Computed values

Calculations on LiMn2Si2Te6 (space group No. 149) with r2SCAN yield a volume per atom of 27 Å³/atom.
Calculations on TiW2Sn (space group No. 129) with r2SCAN yield a volume per atom of 19 Å³/atom.
Calculations on NiIrGe3 (space group No. 62) with r2SCAN yield a volume per atom of 16 Å³/atom.
With r2SCAN, we obtain for Ni2Cu5Sn4Sb4 (space group No. 164) a volume per atom of 19 Å³/atom.
Calculations on ScCuSb (space group No. 160) with r2SCAN yield a volume per atom of 20 Å³/atom.
Calculations on AlZr6N4 (space group Cmcm) with r2SCAN yield a volume per atom of 14 Å³/atom.
With r2SCAN+rVV10, we obtain for Au5In (space group No. 155) a volume per atom of 18 Å³/atom.
Calculations on Pb3Zr6N4 (space group No. 194) with r2SCAN yield a volume per atom of 17 Å³/atom.
Calculations on Co7Si18 (space group R-3m) with r2SCAN yield a volume per atom of 14 Å³/atom.
With HSE06, we obtain for FeGaO3 (space group C2/m) a volume per atom of 11 Å³/atom.
Calculations on MgCd2O3 (space group No. 164) with r2SCAN yield a volume per atom of 12 Å³/atom.
Calculations on double perovskite Ca2ScTaO6 with r2SCAN yield a volume per atom of 12 Å³/atom.
Calculations on NbRh3Ga2 (space group P4/mmm) with r2SCAN yield a volume per atom of 14 Å³/atom.
Calculations on Hf6MnRu5 (space group No. 71) with r2SCAN yield a volume per atom of 17 Å³/atom.
Calculations on HgZnBe2Te4 (space group I-4) with r2SCAN yield a volume per atom of 27 Å³/atom.
With r2SCAN+U, we obtain for AgCu5Ge5BO18 (space group No. 1) a volume per atom of 16 Å³/atom.
With r2SCAN, we obtain for ScPSe (space group No. 62) a volume per atom of 18 Å³/atom.
Calculations on BaRu2Si2 (space group Fddd) with r2SCAN yield a volume per atom of 20 Å³/atom.
Calculations on K3V2AsO8 (space group No. 1) with r2SCAN yield a volume per atom of 16 Å³/atom.
Calculations on KCuIn2Se4 (space group No. 121) with r2SCAN+rVV10 yield a volume per atom of 29 Å³/atom.
Calculations on LaMoO4 (space group No. 14) with r2SCAN+U yield a volume per atom of 13 Å³/atom.
Calculations on Ge6Si6PoS23 (space group No. 1) with r2SCANh yield a volume per atom of 24 Å³/atom.
With r2SCAN, we obtain for LiPd2Al (space group Fm-3m) a volume per atom of 13 Å³/atom.
With r2SCAN+rVV10, we obtain for trisodium antimonate (Na3SbO4) (space group No. 13) a volume per atom of 12 Å³/atom. When it is measured, the volume is 12.21 Å³/atom (diffraction).
With r2SCAN, we obtain for MnFeCo6 (space group No. 38) a volume per atom of 11 Å³/atom.
With r2SCAN+rVV10, we obtain for stannic pyrophosphate (SnP2O7) (space group No. 176) a volume per atom of 14 Å³/atom. When SnP2O7 (Pa-3) is measured, the volume is 14.04 Å³/atom (diffraction).
With HSE06, we obtain for AgCuZnSiTe4 (space group Pc) a volume per atom of 28 Å³/atom.
Calculations on GaAl2N3 (space group Cmc21) with HSE06 yield a volume per atom of 11 Å³/atom.
With r2SCAN+rVV10, we obtain for GeNb2Se4 (space group No. 14) a volume per atom of 22 Å³/atom.
Calculations on Y6WO12 (space group R-3) with r2SCAN+rVV10 yield a volume per atom of 13 Å³/atom. In the lab, it shows a volume of 13.48 Å³/atom (diffraction).
Calculations on Cd2HfO4 (space group No. 91) with r2SCAN yield a volume per atom of 14 Å³/atom.
With r2SCAN, we obtain for Cs6PtGa4S10 (space group C2/m) a volume per atom of 33 Å³/atom.